Y8CTe3S3 in R-3m; GGA-PBEsol; density of states N(E) averaged over approximately E_F ± 0.4 eV: 0.441 states/eV per atom
LuSbI6 in C2; optB88-vdW (remark: doubtful: it includes the strain energy of another functional's geometry); heat of formation: -1.3 eV atom⁻¹
WMoSe2Te2 in C2/m; vdW-DF; hole conductivity effective mass (directional harmonic mean): 1.156 m_0
CaTlI3 in P2_1/m, 2D form, number of layers: 2; vdW-DF-cx; conduction-band effective mass: 0.97 m_0
Ti2NbSb in P4/mmm, (110) surface, 4.9 Å film; HSE; computed E_gap: 0.0 eV
L12 CoPt3, vanadium-for-cobalt substitution, 1/8 substitution; DFT-LDA; density of states N(E) averaged over approximately E_F ± 0.4 eV: 1.389 states/eV per atom; spin polarization near E_F: -38.22 %; total spin magnetic moment of the cell: 16.92 μB; largest single-site spin moment (m_max): 1.844 μB
Mg2HgZn2Se5 in I-4m2, (100)-oriented surface, 6.2 Å slab; HSE; ionization potential: 5.9 eV
Au2Ag3 in C2/m, (001)-oriented surface, 13.6 Å slab; r²SCAN+SOC; workfunction: 4.2 eV
Pb2SeTe in I4_1/amd; optB88-vdW; median optical transition energy: 2.118 eV
YBiV2O8 in I-4m2, (100)-oriented surface, 10.8 Å slab; SOGGA; computed direct gap E_g,dir: 2.917 eV; vs experimental value: bulk Bi0.5Y0.5VO4 (alloy, I41/amd): band gap = 2.7 eV (diffuse reflectance onset)
CdHg4S2Se3 in Imm2, neutral mercury self-interstitial (Hg_i), supercell size: 30 atoms; r²SCAN; displacement d_max of the most displaced host atom: 0.585 Å
La2Ni3AgSi4 in P-4m2, neutral silver on the lanthanum site (Ag_La), supercell size: 30 atoms; HISS; density of states N(E) averaged over approximately E_F ± 0.4 eV: 0.342 states/eV per atom
ZnInF6 in R-3, (11-20)-oriented surface, 5.3 Å slab; r²SCAN; density of states N(E) averaged over approximately E_F ± 0.2 eV: 1.031 states/eV per atom
delafossite YCuO2 in R-3m, Nb substituting for Cu, 25% Nb; WC (remark: doubtful: the cells may differ in a second way, such as a distortion that only some of them made, so their differences needn't come from the stated change); largest single-site spin moment (m_max): 1.217 μB
Al4CO4 in Cmc2_1, lead-for-aluminum substitution (Pb_Al) (site 3 of 3), Pb doping level: 12.5%; HSE; unit cell dimension a: 5.879 Å; cell length b: 8.566 Å; unit-cell parameter c: 9.395 Å; average distance from the impurity site to the 4 nearest atoms: 2.297 Å; ΔV/V (per-atom volumes): 5.863 %
Y3NiAl3Ge2 in P-62m, (10-10)-oriented surface, 11.9 Å slab; optB86b-vdW (remark: doubtful: it includes the strain energy of another functional's geometry); specific surface energy: 1.3 J/m²